* Mg₃Nb₆O₁₁ (P-3m1), biaxially strained by +1.5% in the (10-10) plane: PET-OMat-S (machine-learned potential) volume 12.5 Å³ per atom; vs experimental value: unstrained Mg3Nb6O11 (P-3m1): volume = 11.80 Å³/atom (diffraction)
* Hf₂Cu₂GaSiAs₂ (P-4m2): mBEEF volume 15.6 Å³ per atom
* MgAgP (P4/nmm): MS2 volume 17.3 Å³ per atom
* Ba₃SiO (Imma): HSE06 volume 30.7 Å³ per atom
* Mg₄SeSTe₂ (Ama2): HSE06 volume 28.7 Å³ per atom
* Cd3S2Se (P63mc), at 2 GPa: TM volume 25.4 Å³ per atom
* Pd2AuIn (P4/mmm): AM05 volume 16.2 Å³ per atom
* LaZnGa (Imm2): PET-OMat-S (machine-learned potential) volume 22.8 Å³ per atom
* Ti₃NbSi₂ (Fmm2): PET-OMat-S (machine-learned potential) volume 15.8 Å³ per atom
* La₂InO₂ (I4/mmm), biaxially strained by -1.6% in the (001) plane: HSEsol volume 23.5 Å³ per atom
* Al₅BN₅P (Cm): PBEsol volume 10.9 Å³ per atom
* Cs₂NiF₅ (P4/mmm): PBEsol volume 20.4 Å³ per atom
* cubic titanium(IV) sulfide (Fd-3m): MS-PBEl volume 20.3 Å³ per atom; vs experimental value: TiS2 (C2/m): volume = 39.12 Å³/atom (diffraction)
* CrAlF₆ (P4/mmm), ordering with P4/mmm symmetry, 33% of pairs unlike: r2SCAN+rVV10 volume 12.7 Å³ per atom
* PtZn₈ (I4/mmm): PET-OMAD-S (machine-learned potential) volume 13.9 Å³ per atom
* cubic strontium titanium oxide (Pm-3m), biaxially strained by +2.4% in the (111) plane: r2SCAN volume 12.3 Å³ per atom; vs experimental value: unstrained SrTiO3 (Pm-3m): volume = 11.85 Å³/atom (diffraction)
* TiAu₄ (I4/m), biaxially strained by -2% in the (001) plane: r2SCAN volume 16.8 Å³ per atom
* NbMnNiAl (F-43m): OFR2 volume 13.0 Å³ per atom
* La₃C₂ (R-3m), at p = 5 GPa: SG4 volume 21.9 Å³ per atom
* TaTiMoPd (P4mm): r2SCAN volume 16.2 Å³ per atom
* Fe₂CoNi₅ (Pmmm), [001] axis strained uniaxially by -1.2%: MEAM (force field) volume 11.2 Å³ per atom
* FeCo10Ni (Pmm2): PBEsol volume 10.4 Å³ per atom
* Be₃HgZn₃S₇ (R3m): SevenNet-0 (machine-learned potential) volume 18.6 Å³ per atom
* Sr₄As₂ClBr (P-1), at p = 3 GPa: HSE06 volume 29.5 Å³ per atom